At the GFN1-xTB (tight binding) level, Ga4P2AsSb [Pmm2] shows a lowest optical phonon at the zone centre (negative if imaginary) of 36.16 cm⁻¹.
At the PET-OMat-S (machine-learned potential) level, CoNiCu [Imm2] shows a lowest optical phonon at the zone centre (negative if imaginary) of 165.9 cm⁻¹.
At the PBE level, F$_{6}$InLiTl$_{2}$ [Fm-3m] (ε = +2% along [001], all other strain components zero) shows a lowest optical phonon at the zone centre (negative if imaginary) of 39.69 cm⁻¹, a mean electronic relative permittivity of 3.032, a long-wavelength refractive index (mean over directions) of 1.741 and a birefringence (extraordinary less ordinary index) of 0.000.
At the SevenNet-0 (machine-learned potential) level, a two-dimensional structure of GeSb$_{2}$Se$_{4}$ shows a lowest optical phonon at the zone centre (negative if imaginary) of 19.27 cm⁻¹.
According to MACE-MPA-0 (machine-learned potential), Pb2ZrSnO6 [R3m] has a lowest optical phonon at the zone centre (negative if imaginary) of -84.38 cm⁻¹.
At the PBEsol level, a two-dimensional structure of BiI$_{6}$Sb shows a lowest optical phonon at the zone centre (negative if imaginary) of 26.38 cm⁻¹.
At the PBEsol level, wurtzite silicon carbide (+2.25% shear, axes [1-100] and [0001]) shows a lowest optical phonon at the zone centre (negative if imaginary) of 253.2 cm⁻¹, a mean electronic relative permittivity of 7.164 and a long-wavelength refractive index (mean over directions) of 2.677. In the lab, unstrained SiC (2H, P63mc) shows a refractive index of 2.6686 (at 500 nm). In the lab, unstrained SiC (P63mc) shows an electronic permittivity of 6.84 (along c, long-wavelength limit of Cauchy fit to measured indices).
At the PET-OMAD-S (machine-learned potential) level, ordered Mg$_{0.5}$Zn$_{0.5}$Ag$_{3}$ [P4/mmm] shows a lowest optical phonon at the zone centre (negative if imaginary) of 77.32 cm⁻¹.
At the PET-MAD-S 1.6 (machine-learned potential) level, ordered Ge$_{0.875}$Si$_{0.125}$ [P3m1] (ε$_{biax}$ = +1% in the (0001) plane) shows a lowest optical phonon at the zone centre (negative if imaginary) of 50.08 cm⁻¹.
According to rVV10, GeInS$_{7}$Sb$_{3}$ [P3m1] has a lowest optical phonon at the zone centre (negative if imaginary) of -29.93 cm⁻¹.
At the PET-OMAD-S (machine-learned potential) level, IrO2 [P42/mnm] shows a lowest optical phonon at the zone centre (negative if imaginary) of 165.7 cm⁻¹.
At the PBE+D3(BJ) level, NaSbTe$_{2}$ [R-3m] (ε = +3.6% along [0001], all other strain components zero) (remark: doubtful) shows a lowest optical phonon at the zone centre (negative if imaginary) of 83.08 cm⁻¹.
According to LCBOP (force field), a two-dimensional structure of carbon (uniaxial strain of +3% parallel to the shortest primitive vector) has a lowest optical phonon at the zone centre (negative if imaginary) of 827.5 cm⁻¹.
At the MACE-MPA-0 (machine-learned potential) level, CaCdS$_{3}$Zn [P3m1] shows a lowest optical phonon at the zone centre (negative if imaginary) of 28.19 cm⁻¹.
At the PBE level, hafnium silicate [Cmmm] (ε$_{biax}$ = -3% in the (001) plane) shows a lowest optical phonon at the zone centre (negative if imaginary) of 110.2 cm⁻¹.
According to EAM (force field), Al$_{2}$CoTi [R3m] (remark: doubtful: it relaxed to a cell whose proportions differ from the given one's by over 8%) has a lowest optical phonon at the zone centre (negative if imaginary) of 93.78 cm⁻¹.